First-principles data

YLiS<sub>2</sub> in I4<sub>1</sub>/amd, +1.6% biaxial strain in the (001) plane
functional: GGA-PBEsol
remark: without LO-TO splitting
top zone-centre optical mode: 271 cm^-1

CuAuCa<sub>2</sub>P<sub>2</sub> in P-6m2, +1% biaxial strain in the (10-10) plane
functional: GGA-PBEsol
density of states within about 0.2 eV of the Fermi energy: 0.234 states/eV per atom
ΔE vs. the undeformed cell: 1.727 meV per atom
average in-plane stress (σ<sub>xx</sub> + σ<sub>yy</sub>)/2 (tensile > 0): 1.336 GPa

alpha-PtTi, -1% biaxial strain in the (001) plane
functional: SCAN+rVV10
volume per atom: 15 A^3/atom
expt.: unstrained PtTi (Pm-3m): volume = 16.26 Å³/atom (diffraction)

Au<sub>5</sub>Ni in Cmmm
functional: BLYP
density of states within about 0.2 eV of the Fermi energy: 0.431 states/eV per atom

BiAu<sub>5</sub>F<sub>8</sub> in C2/m
functional: GGA-PBEsol
volume per atom: 16 A^3/atom

MgGa<sub>2</sub>ZnBa in I-4m2
functional: HSE
density of states within about 0.2 eV of the Fermi energy: 0.382 states/eV per atom

Ni<sub>2</sub>CuPt<sub>3</sub>Nb<sub>6</sub> in C2/m, at 20 GPa
functional: r²SCAN
lowest ω<sub>opt</sub>(Γ) (< 0 if imaginary): 98.63 cm^-1

ZnHf<sub>4</sub>P in I422
functional: SevenNet-0 (machine-learned potential)
volume per atom: 19 A^3/atom

Ga<sub>2</sub>Ni<sub>2</sub>MgLa in P-3m1, at 6 GPa
functional: GGA-PBEsol
lowest ω<sub>opt</sub>(Γ) (< 0 if imaginary): 90.22 cm^-1

K3Ag3P2 in R-3m
functional: r²SCAN
volume per atom: 26 A^3/atom

Ti2GaN in R-3m, at 20 GPa
functional: r²SCAN
a: 2.897 Å
unit cell dimension c: 19.38 Å
mass density: 6.349 g/cc
nearest-neighbor distance averaged over all atoms: 2.190 Å
shortest Ga–X distance (X in the first shell): 2.668 Å
longest Ga–neighbour distance in the first coordination sphere: 2.897 Å
expt.: Ti2GaN (hexagonal, P63/mmc) at ambient pressure: density = 5.73 g/cm³ (from lattice parameters)

Zn<sub>2</sub>NaKP<sub>2</sub> in P-3m1
functional: BLYP
remark: doubtful: it includes the strain energy of another functional's geometry
enthalpy of formation: -0.5 eV per atom